Simulation summary

B2 NiMn by DFT (PBE) => volume 12.5 Å³ per atom; vs experimental value: volume 13.23 Å³/atom (diffraction)
WMoTe4, sheet, +1.5% uniaxial strain along a shortest lattice vector by DFT (PBE) => electron affinity 3.80 eV